Calculated properties

We ran DFT (PBE) on tetragonal Mg2HgSn2S5 [I4/mmm] and found that its cell volume per atom is 22 Å3/atom.
We ran PBE+D3(BJ) on rhombohedral LiZr4N4Cl4 [R-3m] and found that its cell volume per atom is 16 Å3/atom.
When monoclinic BaSiF6 [P2/m] is calculated with DFT (r2SCAN), the cell volume per atom is 14 Å3/atom. When BaSiF6 (R-3m) is measured, the volume is 13.08 Å³/atom (diffraction).
We ran PBE+D3(BJ) on trigonal Bi2SbTe3 [P3m1] ([1-100] axis strained uniaxially by +2.4%) and found that its cell volume per atom is 33 Å3/atom.